| Crystal | Space group | Case | Theory | Remark | Result | lab value |
|---|---|---|---|---|---|---|
| BaPd2Al9 | P6/mmm, #191 | Pt_{Pd}, 1 in 4 | OFR2 | - | density of electronic states g(E) within roughly 0.4 eV on either side of the Fermi level 0.359 states/eV per atom | - |
| Ti6PdSn | Pm-3 | neutral Ti-on-Sn antisite, 32-atom cell, from the pure elements | HSE06 | doubtful: it includes the strain energy of another functional's geometry | formation energy 2.42 eV | - |
| (10-10) Ti2InN MAX phase surface | - | 13.2 Å film | HISS | - | density of electronic states g(E) within roughly 0.2 eV on either side of the Fermi level 0.429 states/eV per atom | - |
| Zn2Sn2AsSb3 | C2, #5 | Bi_{Sb} (site 1 of 2), 1 in 12 | HSE06 | - | calculated widest DOS gap near the Fermi level E_F 0.327 eV; calculated E_gap (HOMO-LUMO) 0.327 eV | - |
| (100) AgBiSF2 surface | Cmcm, #63 | 7.6 Å film | PBEsol | - | E_surf 0.26 J/m2 | - |
| Ca6SeTe5 | C2/m | (010) surface, 19.8 Å film | vdW-DF3-opt2 | doubtful: it includes the strain energy of another functional's geometry | E_surf 0.75 J/m2 | - |
| Sc2NiIn | P4/mmm, #123 | - | PBEsol | - | density of electronic states g(E) within roughly 0.4 eV on either side of the Fermi level 0.690 states/eV per atom | - |
| L12 FePt3 | - | - | TM | not the ground state | density of electronic states g(E) within roughly 0.4 eV on either side of the Fermi level 0.976 states/eV per atom; spin polarisation near the Fermi level -37.03 %; max. atomic spin moment m_s 3.268 μ_B | ordered moment 3.3 μB (for Fe, neutron diffraction) |
| Mo5Ir4Ni | P4/mmm | (101) surface, 10.8 Å film | PBEsol | - | E_vac − E_F 4.50 eV | - |
| Y3Sc2 | R-3m | (11-20) surface, 6.8 Å film | PBEsol | - | calculated E_gap 0.00 eV | - |
| Ba2RuAlO6 | R-3m, #166 | neutral Ru_{Al} (site 2 of 2), 40-atom cell | HSE06 | not the ground state; doubtful | calculated widest DOS gap near the Fermi level E_F 0.922 eV | - |
| Sc8AgGa2 | C2/m, #12 | - | PET-OMAD-S (machine-learned potential) | - | lowest ω_opt(Γ) (< 0 if imaginary) 28.20 1/cm | - |